Simulation summary

SCAN gives CeRhIn5 in P4/mmm a Ce spin moment of 0.94 μ_B. Measurements on it find an ordered moment of 0.75 μB (for Ce). r²SCAN+D4 gives B4 Ce1 in P4/mbm, tetragonal a Ce spin moment of 0.15 μ_B. r²SCAN0 predicts that monazite-type CePO4 has a Ce spin moment of 0.96 μ_B. PBE+D3 gives As1 Ce1 Rh1 in Pnma, orthorhombic a Ce spin moment of 0.00 μ_B. MS2 gives Ce1 Te3 in Cmcm, orthorhombic a Ce spin moment of 0.96 μ_B. B3LYP gives Ce1 N1 in Fm-3m, cubic a Ce spin moment of 0.93 μ_B. DFT (r2SCAN) predicts that CePt in Cmcm has a Ce spin moment of 0.94 μ_B. r²SCAN0 predicts that Ce1 Si1 in Pnma, orthorhombic has a Ce spin moment of 1.22 μ_B. rev-vdW-DF2 gives rock-salt CeS a Ce spin moment of 0.56 μ_B. When CeS (Fm-3m) is measured, the ordered moment is 0.57 μB (for Ce). vdW-DF3-opt2 predicts that Ce1 Cl1 Mo1 O4 in Pc, monoclinic has a Ce spin moment of 0.64 μ_B and a Mo spin moment of 0.02 μ_B. rev-vdW-DF2 gives Ce3 Ga3 Ge2 O10 S3 in P-62c, hexagonal a Ce spin moment of 0.92 μ_B. DFT (PBEsol) gives CaC2-type CeC2 a Ce spin moment of 0.00 μ_B. Experimentally, it has an ordered moment of 1.74 μB (tetragonal, for Ce, 4.2 K). PBE0 gives filled skutterudite CeFe4P12 in Im-3 a Ce spin moment of 0.82 μ_B. hybrid DFT (HSE06) gives Al3 Ce1 Ni2 in P6/mmm, hexagonal a Ce spin moment of 0.97 μ_B. vdW-DF-cx predicts that MgCu2-type CeAl2 has a Ce spin moment of 0.74 μ_B. Measurements on it find an ordered moment of 0.8 μB (for Ce, approximate amplitude of sinusoidally modulated moment (spin density wave)).